Within r²SCAN, SrCuSi2 (Pnma) is found to have a volume of 19.6 Å3/atom. Within r²SCAN, MgCuAl3 (Pnma) is found to have a volume of 16.8 Å3/atom. Within r²SCAN, Cs3ReO5 (Cmcm) is found to have a volume of 21.7 Å3/atom. Within r²SCAN, SrCa3Au (Cm) is found to have a volume of 37.2 Å3/atom. Within r2SCAN+rVV10, BaZrAs2 (R-3m) is found to have a volume of 26.7 Å3/atom. Sr2InTeS5 (Cmc21) was studied in r2SCAN+rVV10, where its volume equals 25.0 Å3/atom. Li2InGaSe4 (I-4) was studied in r2SCAN+rVV10, where its volume equals 24.4 Å3/atom. NpCo2Ge2 (I4/mmm) was studied in r²SCAN, where its volume equals 16.2 Å3/atom. Cs4AgAuAs2 (C2/m) was studied in r2SCAN+rVV10, where its volume equals 35.3 Å3/atom. Within r²SCAN, Zr7Sn (Fm-3m) is found to have a volume of 22.8 Å3/atom. NiCu2Zn9 (P-1) was studied in r²SCAN, where its volume equals 12.9 Å3/atom. Within r²SCAN, CeMnSe3 (P21/m) is found to have a volume of 23.9 Å3/atom. UTiI6 (C2/m) was studied in r2SCAN+U+rVV10, where its volume equals 41.0 Å3/atom. Within r²SCAN, V3GaAl (C2/m) is found to have a volume of 14.4 Å3/atom. Within r²SCAN, TiV2Au (P42/mmc) is found to have a volume of 15.3 Å3/atom. Ti4SnSb2 (I-42d) was studied in r²SCAN, where its volume equals 19.7 Å3/atom. Ba2PdTiO6 (Fm-3m) was studied in r²SCAN, where its volume equals 12.8 Å3/atom. Within r2SCAN+rVV10, BaSr8As6 (R-3) is found to have a volume of 33.1 Å3/atom. AgGa5 (P4/mmm) was studied in r²SCAN, where its volume equals 17.5 Å3/atom. IrV2Te6 (C2/m) was studied in r²SCAN, where its volume equals 24.9 Å3/atom. Within r²SCAN, KAgC2 (P4/mmm) is found to have a volume of 23.9 Å3/atom. Within r2SCAN+U, NaNi2CoO6 (C2/m) is found to have a volume of 11.2 Å3/atom. Within r²SCAN, Sr2PtZn7 (P-4m2) is found to have a volume of 19.8 Å3/atom. As measured, C12H26S2 (P-1) has a volume of 8.85 Å³/atom (296 K, diffraction). C12H26S2 (P-1) was studied in r2SCAN+rVV10, where its volume equals 7.9 Å3/atom.